Calculated properties

* Sb₂SeTe₂, isolated sheet, isotropic in-plane strain of +1.2%: r2SCAN+D3(BJ) (remark: doubtful) electron affinity 4.21 eV
* Ga₂Al₃Sb₄As (Imm2): MS2 formation energy -0.24 eV/atom
* SrCaZr₂O₆ (Imm2), P = 5 GPa: DFT (LDA) lattice constant a 5.663 Å, lattice constant b 7.905 Å, lattice constant c 5.661 Å, density 5.323 g/cm³, mean distance to the nearest neighbour 2.111 Å, shortest distance from O to its first shell of neighbours 2.051 Å
* SnSc2Se4, sheet: DFT-r2SCAN (remark: doubtful) electron affinity 5.68 eV
* Hf₅TaCN₅ (P3m1), P = 8 GPa: DFT-PBE density of states within about 0.4 eV of the Fermi level 0.284 states/eV per atom
* K₂IrF₆ (P3̄m1): DFT-PBEsol volume 14.8 Å³/atom [expt.: volume 15.00 Å³/atom (diffraction)]
* In3Ag5O4 (Pm): SevenNet-l3i5 (machine-learned potential) (remark: without LO-TO splitting) highest zone-center phonon 430 cm-1
* trigonal Cs₃Sb₂Cl₉ (P321), -0.75% equibiaxial strain in (112̄0): SevenNet-0+D3(BJ) (machine-learned potential) volume 33.2 Å³/atom [expt.: unstrained Cs3Sb2Cl9 (P321): volume 33.68 Å³/atom (diffraction)]